First-principles data

formula	space group	functional	atomic volume [A^3/atom]	experimental value
Np$_2$Se$_5$	P4$_2$/nmc, tetragonal	r2SCAN	23.5	volume = 22.57 Å³/atom (100 K, diffraction)
Cs$_2$CuMnF$_6$	P4$_2$/mnm, tetragonal	r²SCAN+U	15.9	-
CaNiMn$_2$O$_5$	P2$_1$/m, monoclinic	r2SCAN	10.5	-
Ag$_2$FeCl$_4$	Cmmm, orthorhombic	r²SCAN+rVV10	22.7	-
Li2PtAl	F-43m	r2SCAN	13.6	volume = 13.47 Å³/atom (diffraction)
CaEu$_3$Ni$_4$	Pmm2, orthorhombic	r2SCAN	22.4	-
RbBi2F7	P-3m1	HSE06	15.7	-
LiNiRuO$_4$	P2/c, monoclinic	r²SCAN+U	10.6	-
TaIrGe	F-43m	r2SCAN	17.9	-
Ba$_2$AcCuSe$_4$	Cmc2$_1$, orthorhombic	r²SCAN+rVV10	31.0	-
Zr$_5$Bi$_3$O	P6$_3$/mcm, hexagonal	PBEsol	20.2	-
L21 Ru$_2$MnSb	-	r2SCAN	15.0	-
O6Pb2RuSc	C2/m, No. 12	r2SCAN	12.9	-
europous sulfate	Cmcm, orthorhombic	PBE	16.3	-
WICl$_2$	Cmcm, orthorhombic	r²SCAN+U+rVV10	30.1	-
Li$_4$Sr$_3$Ge$_2$N$_6$	C2/m, monoclinic	PBE	13.2	volume = 12.94 Å³/atom (diffraction)
CaRh$_2$Al$_2$	P$\bar{3}$m1, trigonal	PBE	19.9	-
ZrIrSn	P$\bar{6}$2c, hexagonal	PBE	19.5	ZrIrSn (P-62m): volume = 18.88 Å³/atom (diffraction)
As$_2$TeS$_2$	Cm, monoclinic	r²SCAN+rVV10	28.3	-
calcium metal	Pm$\bar{3}$n, cubic	r2SCAN	43.4	Ca (Fm-3m): volume = 43.93 Å³/atom (298 K, diffraction)
CN2S2Cl2	C2/m	r²SCAN+D4	21.9	-
Ba$_3$Pb$_3$V$_4$O$_{16}$	P1, triclinic	r2SCAN	15.5	-
NaPt$_2$Se$_3$	P$\bar{3}$m1, trigonal	r2SCAN	23.0	-
copper chromium diselenide	R3m, rhombohedral	r²SCAN+rVV10	18.8	volume = 18.89 Å³/atom (diffraction)